DFT results

At the rev-vdW-DF2 level, a two-dimensional (2D) nanosheet of ordered In0.5Ga0.5S (2L, θ = 180°, S-over-hollow registry) shows an interlayer binding energy Eb of the two sheets of 0.255 J/m2.

At the DFT (PBE) level, ReO3-type molybdic oxide [Pm-3m, No. 221] shows a mean atomic volume of 13.9 A^3/atom. Experimentally, MoO3 (Pnma) has a volume of 12.68 Å³/atom (293 K, diffraction).

At the HSE06 hybrid DFT level, a sheet of BiSbSTe2 (two layers, parallel, Te over Sb) shows a theoretical direct band gap of 0.919 eV.

At the optB88-vdW level, TaNbMo2S8 [Pm] (1 + 1 superlattice) shows a D(E) averaged from about 0.4 eV below to about 0.4 eV above EF of 0.521 states/eV per atom.

According to r2SCAN meta-GGA, TaVCN [P3m1, No. 156] has a theoretical band-gap energy of 0.00 eV.

At the SevenNet-l3i5 (machine-learned potential) level, Rb2KAuO [P4/mmm, No. 123] shows a ΔEf of -0.73 eV/atom.

At the MACE-MPA-0 (machine-learned potential) level, Sn2Si2CGe3 [Pmm2, No. 25] shows a G_VRH of 17.04 GPa, a Hill-averaged Young's modulus of 46.53 GPa, a Poisson's ratio νH in the Hill approximation of 0.365, a calculated Vickers hardness (empirical relation) of 2.574 GPa, a polycrystalline longitudinal sound velocity of 3.991 km s⁻¹ and an aggregate shear-wave velocity VS of 1.840 km s⁻¹.

At the LDA (VWN) level, a two-dimensional (2D) nanosheet of vanadium ditelluride (VTe2) (two monolayers stacked with a 180° twist, tellurium above tellurium) shows a D(E) averaged from about 0.2 eV below to about 0.2 eV above EF of 0.836 states/eV per atom, a spin polarisation of the electronic states near the Fermi level of -10.59 % and a largest atomic spin magnetic moment of 0.308 μ_B.

According to DFT (PBEsol), NbW2 [Fmmm, No. 69] has a theoretical band-gap energy of 0.00 eV.

At the PET-OMAD-S+D3(BJ) (machine-learned potential) level, CdI2-type hafnium diselenide shows a B0 of 43 GPa.

According to PET-OMat-S (machine-learned potential), CuAu-ordered In0.5Ga0.5Sb (superlattice, 1/1 stacking) has a G_VRH of 21.04 GPa, a Hill-averaged Young's modulus of 53.44 GPa, a Poisson's ratio νH in the Hill approximation of 0.270, a calculated Vickers hardness (empirical relation) of 3.177 GPa, a polycrystalline longitudinal sound velocity of 3.534 km s⁻¹ and an aggregate shear-wave velocity VS of 1.983 km s⁻¹.

According to r2SCAN meta-GGA, HfTiSi2O8 [Cmmm, No. 65] (superlattice, 1/1 stacking) has a mh* (harmonic average over directions) of 1.796 m_e.

According to B3LYP, CuAu-ordered GaSb0.5As0.5 [P-4m2, No. 115] (superlattice, 1/1 stacking) (remark: doubtful: the run may have ended in a false, metastable or unconverged electronic or spin state) has a theoretical band-gap energy of 0.00 eV. In the lab, GaSb0.5As0.5 (alloy, F-43m) shows a band gap of 0.81 eV.

At the r2SCAN meta-GGA level, TiTa2VC2 [Pm, No. 6] shows a ΔEf of -0.68 eV/atom.

At the PBE+D3(BJ) level, a two-dimensional (2D) nanosheet of WSTe (two monolayers in the same orientation, sulfur above tellurium) shows an interlayer binding energy Eb of the two sheets of 0.392 J/m2.

At the GW (G₀W₀@PBE) level, ordered Al0.5Ga0.5As [P3m1, No. 156] (superlattice, 1/1 stacking) shows a theoretical band-gap energy of 1.53 eV.

At the DFT (PBEsol) level, ordered Sn0.75Si0.125Ge0.125 [P-4m2, No. 115] (superlattice, 2/2 stacking) shows a mean atomic volume of 31.2 A^3/atom.

According to PBE+D3(BJ), a sheet of Bi2Se3 (two layers, parallel, Se over a deeper Se) has an ionisation energy of 5.55 eV.

At the HSE06 hybrid DFT level, rutile stannic oxide [P4_2/mnm, No. 136] shows a theoretical band-gap energy of 2.83 eV. When SnO2 (P42/mnm) is measured, the band gap is 3.6 eV (300 K, optical).

According to DFT (PBE), ordered Zn0.5Cd0.5Se [P3m1, No. 156] has a ΔEf of -0.64 eV/atom.

According to DFT (PBEsol), Li2CuHgSb2 [P3m1, No. 156] (superlattice, 4/4 stacking) has a D(E) averaged from about 0.4 eV below to about 0.4 eV above EF of 0.301 states/eV per atom.

According to DFT (PBEsol), BaPbTi2O6 [Pmm2, No. 25] (superlattice, 1/1 stacking) has a mean atomic volume of 12.6 A^3/atom.

At the MS2 level, Mg2LiAu [Fm-3m, No. 225] (superlattice, 1/1 stacking) shows a mean atomic volume of 17.4 A^3/atom.

At the r2SCAN+D3(BJ) level, HfTiSe2TeS [P3m1, No. 156] (superlattice, 2/2 stacking) shows a density of 6.266 g cm⁻³, an average nearest-neighbor distance ⟨dNN⟩ of 2.598 Å, a cell length a of 3.662 Å, a lattice parameter c of 24.82 Å, an average distance from Te to its 3 nearest neighbors of 2.821 Å and an average distance from S to its 3 nearest neighbors of 2.494 Å.

At the SevenNet-0 (machine-learned potential) level, Sn2SSe [R-3m] shows a ΔEf of -0.42 eV/atom.

At the TPSS level, PbSiSnGe [Pm, No. 6] (superlattice, 1/1 stacking) (remark: doubtful: it includes the strain energy of another functional's geometry) shows a ΔEf of 0.29 eV/atom.

At the HSE06@PBE level, a two-dimensional (2D) nanosheet of WSeTe shows a theoretical direct band gap of 2.016 eV.

At the DFT (PBEsol) level, wurtzite aluminium phosphide shows a me* of 0.32 m_e.

According to DFT (PBE), Mg2ZnAs2 [P-4m2, No. 115] has a mean atomic volume of 20.1 A^3/atom.

At the MACE-MPA-0 (machine-learned potential) level, MgCdGe2As4 [I-4, No. 82] (superlattice, 1/1 stacking) shows an elastic Debye temperature θD of 232.1 K.

According to PET-MAD-S 1.6 (machine-learned potential), Li2CuAgF4 [P-6m2, No. 187] (superlattice, 1/1 stacking) has a highest zone-center phonon frequency of the computed cell of 483.8 cm-1.

At the DFT (PBEsol) level, ordered Sn0.25Ge0.75Se [Pm, No. 6] shows a mean atomic volume of 23.2 A^3/atom.